trigonal Mg3ZrSn2O9 in P-3m1, trigonal by GGA-PBE → atomic volume 14 Å^3/atom
trigonal VZrS2Se2 in P3m1, trigonal, keeping the HfZrS2Se2 lattice by GGA-PBE → net magnetization 0.2 μ_B/atom
LaLuAl2O6 in I-42m, +2.4% biaxial strain in the (100) plane by GGA-PBEsol → hole eff. mass (directional harmonic avg.) 0.913 m_e, half-trace of the in-plane stress tensor (compression negative) 9.462 GPa
tetragonal KBiO2 in P4mm, tetragonal by revPBE+D3(BJ) → softest optical mode frequency at q = 0 (negative if unstable) 145.3 cm^-1
stranskiite (CuZn2As2O8), (010) in-plane biaxial strain of +2.25%, no out-of-plane cell relaxation by GGA-PBEsol → average nearest-neighbor distance 1.772 Å, minimum first-shell distance around Cu 1.910 Å, maximum first-shell bond length around copper 2.020 Å
tetragonal ScAlN2 in P4/mmm, tetragonal, under biaxial strain of -1.5% in the (100) plane by GGA-PBE → atomic volume 10 Å^3/atom
alpha-aluminum by r²SCAN+D3(BJ) → stiffness matrix element C44 53.88 GPa; vs experimental value: C44 = 28.3 GPa (at room temperature, on a single crystal)
hexagonal TaSnS2 in P6_3/mmc, hexagonal, (0001) in-plane biaxial strain of +2%, no out-of-plane cell relaxation by PET-MAD-S 1.6 (machine-learned potential) → E_strained − E_unstrained 10.00 meV per atom, half-trace of the in-plane stress tensor (compression negative) 3.688 GPa
antiperovskite Ca3SnO in Pm-3m, cubic by MACE-MPA-0 (machine-learned potential) → Hill-averaged shear modulus GH 44.41 GPa, modulus of elasticity (Hill average) 107.2 GPa, stiffness matrix element C11 105.8 GPa, stiffness matrix element C12 38.35 GPa, stiffness matrix element C44 53.42 GPa
monoclinic Zn2Te3O8 in C2/c, monoclinic, (001) in-plane biaxial strain of +3%, no out-of-plane cell relaxation by GGA-PBEsol → E_strained − E_unstrained 8.822 meV per atom, half-trace of the in-plane stress tensor (compression negative) 3.233 GPa
orthorhombic TiSi2O6 in C222, orthorhombic, at a pressure of 3 GPa by rigid-ion Morse (force field) → atomic volume 15 Å^3/atom
Ag3Sb in Pm-3m by GGA-PBEsol (remark: doubtful: it includes the strain energy of another functional's geometry) → ΔHf 0.0 eV atom⁻¹; vs experimental value: Ag3Sb (phase not stated): formation enthalpy = -23 kJ/mol (298 K)
orthorhombic WMoRu2Co4 in Amm2, orthorhombic, under biaxial strain of +3% in the (001) plane by BLYP → atomic volume 13 Å^3/atom
hexagonal V3Pb in P6_3/mmc, hexagonal, under biaxial strain of +1% in the (0001) plane by r2SCAN meta-GGA → lattice strain Δd/d0 of the (0001) planes -0.662 %
orthorhombic W5GeSi2 in Ima2, orthorhombic by PET-MAD-S 1.6 (machine-learned potential) (remark: without LO-TO splitting) → highest Γ-point phonon frequency 462 cm^-1
HfZr2TiO8 in Pm by GGA-PBE → computed lowest direct band-gap energy E_dir 3.060 eV